Computed values

tetragonal HfIn2Pt15Sn2 [P4/mmm, No. 123] | Meep, on r²SCAN | contrast of the mask's dense lines: 96.1 % | mask's difference in best focus between two pitches: 6.3 nm
Ti2GeO6 [I41/amd], gap: G0W0 | derived from HSE06, and from the Bethe-Salpeter equation (on r²SCAN's bands, from G0W0's gap), with any spin-orbit correction | photon energy of the first bright exciton, with its try's spin-orbit shift: 4.06 eV
GeN2S2O8F6 [P21/c] | the Bethe-Salpeter equation for an X-ray absorption spectrum (on r²SCAN's bands) | cross-section at the first peak of the N K edge by the Bethe-Salpeter equation: 14.35 Mb
MgGeN2 [I-42d], (116) surface | r²SCAN+rVV10 (remark: may be polar) | surface energy: 2.64 J/m2
orthorhombic Cs2CuTe4TlV [Pna21, No. 33] | DFT (r2SCAN) | free path beyond which half of the heat is carried at 300 K by the Boltzmann equation in r2SCAN: 13.6 nm | share of the heat-carrying phonons' scattering that is by four-phonon collisions at 300 K by the Boltzmann equation in r2SCAN: 10.9 %
monoclinic Cu2MnO4Sn [P2/m, No. 10], (31-1) face | DFT (r2SCAN) | ionization potential: 4.45 eV
tetragonal BaGeMg [P4/nmm, No. 129] | DFT (r2SCAN) | volume: 29.0 Å³/atom [lab value: volume 28.42 Å³/atom (diffraction)]
monoclinic GeHf3O16Ti4 [P2/c, No. 13] | hybrid DFT (HSE06) | calculated band gap: 4.66 eV